Task: estimate the r²SCAN+rVV10 result for PbLiKS$_{2}$ (space group C2/m).
Answer: calculated slope of the minimum direct gap vs. ln(V/V$_{0}$) -1.00 eV and hydrostatic bulk modulus 15.2 GPa

Task: estimate the r2SCAN result for Mn$_{3}$Sm$_{2}$Sb$_{4}$S$_{12}$ (space group P$\bar{1}$) (remark: 4f levels left out; 4f moments left out).
Answer: calculated slope of the minimum direct gap vs. ln(V/V$_{0}$) 3.32 eV, logarithmic volume derivative of the magnetic moment 0.10 and hydrostatic bulk modulus 43.3 GPa

Q: What does r²SCAN+U give for VO$_{2}$ (space group Cc)?
A: The calculated slope of the minimum direct gap vs. ln(V/V$_{0}$) is 1.73 eV, the logarithmic volume derivative of the magnetic moment is 0.42 and the hydrostatic bulk modulus is 107 GPa.
Measurements on VO2 (monoclinic M1, P21/c) find a bulk modulus of 194 GPa (single crystal, 300 K, single-crystal XRD equation of state).

Q: What does r²SCAN+U give for GeVMoO$_{6}$ (space group Pc)?
A: The calculated slope of the minimum direct gap vs. ln(V/V$_{0}$) is 0.21 eV, the logarithmic volume derivative of the magnetic moment is 0.44 and the hydrostatic bulk modulus is 242 GPa.

Task: estimate the r²SCAN+U result for CoNiO$_{3}$ (space group P$\bar{1}$).
Answer: calculated slope of the minimum direct gap vs. ln(V/V$_{0}$) 3.91 eV, logarithmic volume derivative of the magnetic moment 0.96 and hydrostatic bulk modulus 206 GPa

Task: estimate the r2SCAN result for Li₂MnSnS₄ (space group Pc).
Answer: calculated slope of the minimum direct gap vs. ln(V/V$_{0}$) -0.39 eV, logarithmic volume derivative of the magnetic moment 0.04 and hydrostatic bulk modulus 38.9 GPa

Q: What does r²SCAN+rVV10 give for PtS2 (space group P63mc)?
A: The calculated slope of the minimum direct gap vs. ln(V/V$_{0}$) is 2.47 eV and the hydrostatic bulk modulus is 32.1 GPa.

Task: estimate the r2SCAN result for WNbKO$_{6}$ (space group Ima2).
Answer: calculated slope of the minimum direct gap vs. ln(V/V$_{0}$) 0.67 eV and hydrostatic bulk modulus 82.8 GPa

Task: estimate the r2SCAN result for BaNbO2N (space group P4mm).
Answer: calculated slope of the minimum direct gap vs. ln(V/V$_{0}$) 13.1 eV and hydrostatic bulk modulus 76.8 GPa

Task: estimate the r²SCAN+rVV10 result for Ge$_{2}$As$_{2}$Se$_{5}$ (space group P$\bar{3}$m1).
Answer: calculated slope of the minimum direct gap vs. ln(V/V$_{0}$) 1.46 eV and hydrostatic bulk modulus 41.1 GPa

Task: estimate the r2SCAN result for Eu$_{6}$TeO$_{12}$ (space group R$\bar{3}$).
Answer: calculated slope of the minimum direct gap vs. ln(V/V$_{0}$) 0.07 eV, logarithmic volume derivative of the magnetic moment 0.13 and hydrostatic bulk modulus 139 GPa

Q: What does r2SCAN give for WO$_{3}$ (space group P$\bar{4}$2$_{1}$m)?
A: The calculated slope of the minimum direct gap vs. ln(V/V$_{0}$) is 1.98 eV and the hydrostatic bulk modulus is 133 GPa.
In experiments on WO3 (P21/c), the bulk modulus is 27 GPa.

Task: estimate the r²SCAN+rVV10 result for GaTeF (space group Pnnm).
Answer: calculated slope of the minimum direct gap vs. ln(V/V$_{0}$) 2.70 eV and hydrostatic bulk modulus 25.8 GPa

Task: estimate the r2SCAN result for V$_{2}$CaO$_{6}$ (space group C2/c).
Answer: calculated slope of the minimum direct gap vs. ln(V/V$_{0}$) -0.08 eV and hydrostatic bulk modulus 37.1 GPa
When V2CaO6 (C2/m) is measured, the bulk modulus is 49.1 GPa (powder, high-pressure synchrotron X-ray diffraction).

Task: estimate the r²SCAN+rVV10 result for WCu$_{2}$Se$_{4}$ (space group P$\bar{4}$2m).
Answer: calculated slope of the minimum direct gap vs. ln(V/V$_{0}$) 0.38 eV and hydrostatic bulk modulus 23.0 GPa

Q: What does r2SCAN give for SnB$_{2}$S$_{4}$ (space group Cccm)?
A: The calculated slope of the minimum direct gap vs. ln(V/V$_{0}$) is -0.03 eV and the hydrostatic bulk modulus is 49.5 GPa.